Fe2Mn (space group #164) / r2SCAN (remark: doubtful) / formation energy: 0.11 eV/atom
Pb2AlTaO6 (space group #123), same cell size and shape as Pb2FeTaO6 / MS2 / onset of strong absorption (10 per μm): 3.462 eV / reflectance at 589 nm: 21.84 % / refractive index at 589 nm: 2.755 / extinction coefficient at 589 nm: 0.003 / refractive index at 193 nm: 2.126 / extinction coefficient at 193 nm: 2.106
Sb2AsSe2 (space group C2/m) / r2SCAN+D3(BJ) / volume: 26.4 Å³/atom
Ti4RuRh (space group P4/mmm) / LDA / calculated band gap: 0.00 eV
Ni3Pb (space group #221) / PBEsol / formation energy: 0.10 eV/atom
Ga2Al4N5As (space group Cm) / r2SCAN / density: 4.432 g/cm³ / mean distance to the nearest neighbour: 1.955 Å / lattice constant a: 10.85 Å / lattice constant b: 3.270 Å / lattice constant c: 9.108 Å / β of the conventional cell: 114.5 °
Ga5N2P2As (space group #44) / MACE-MPA-0 (machine-learned potential) / lowest optical phonon at the zone centre (negative if imaginary): 61.52 cm⁻¹
LaNbB4 (space group #191) / r2SCAN / volume: 11.2 Å³/atom
SrVF6 (space group #166), ferromagnetic (10-10) sheets with alternating magnetization / PBEsol / volume: 12.6 Å³/atom
In7P5As2 (space group #119), +1.5% (100) biaxial strain / PBEsol (remark: doubtful: the gap is so narrow that the bands may be crossed or inverted) / calculated smallest direct gap: 0.039 eV
CsGeO6Br (space group P312) / r2SCAN (remark: doubtful: two programs disagree under PBEsol) / mean distance from the Br site to its 6 nearest neighbours: 1.807 Å
NbMo2Se2Te4 (space group #156) / r2SCAN+rVV10 / density: 6.986 g/cm³ / mean distance to the nearest neighbour: 2.681 Å / lattice constant a: 3.513 Å / lattice constant c: 21.20 Å / mean distance from the Nb site to its 6 nearest neighbours: 2.614 Å
Y2CoPt3Si4 (space group #115) / PBEsol / magnetic moment: 0.07 μB/atom
Sc6CuAuAl4 (space group #139) / PBEsol / bulk modulus: 89 GPa
Zr2Pt6B (space group Fm-3m) / r2SCAN+SOC / density of states within about 0.2 eV of the Fermi level: 0.985 states/eV per atom
Ca4PbBi2O2 (space group #25) / AM05 (remark: without LO-TO splitting) / highest zone-center phonon: 394 cm-1
Mo3CAs (space group Cmcm) / r2SCAN / formation energy: -0.10 eV/atom
η-AuSn4 (space group #68) / PBEsol / volume: 24.9 Å³/atom [experiment: AuSn4 (Aea2): volume 24.84 Å³/atom (diffraction)]
double perovskite barium calcium tungstate (space group #225) / PBEsol / density: 6.743 g/cm³ / mean distance to the nearest neighbour: 2.167 Å / lattice constant a: 8.367 Å / mean distance from the Ca site to its 6 nearest neighbours: 2.257 Å [experiment: a = 8.388 Å]
ordered Mg0.25Zn0.75S0.75Te0.25 (space group #156) / PET-MAD-S 1.6+D3(BJ) (machine-learned potential) / volume: 22.2 Å³/atom
TaNb2Co8Al (space group #160), FM state / PBEsol / lattice constant a: 4.665 Å / lattice constant c: 22.87 Å / density: 10.00 g/cm³ / mean distance to the nearest neighbour: 2.441 Å
Fe2Pt (space group #164), under 20 GPa pressure / r2SCAN / magnetic moment: 2.21 μB/atom
CuPS3 (space group #136), under 4 GPa pressure / PBEsol / hole mass (harmonic mean over directions): 1.233 m_e
4H-gallium(II) selenide, [1-100], [11-20] shear strain component = +3% / r2SCAN+D3(BJ) / hole mass (harmonic mean over directions): 0.308 m_e / energy relative to the unstrained cell: 2.690 meV/atom / shear stress: 1.161 GPa [experiment: GaSe (P63mc): hole mass 1.33 m_e (film, 2 layers, in the basal plane, room-temperature ARPES)]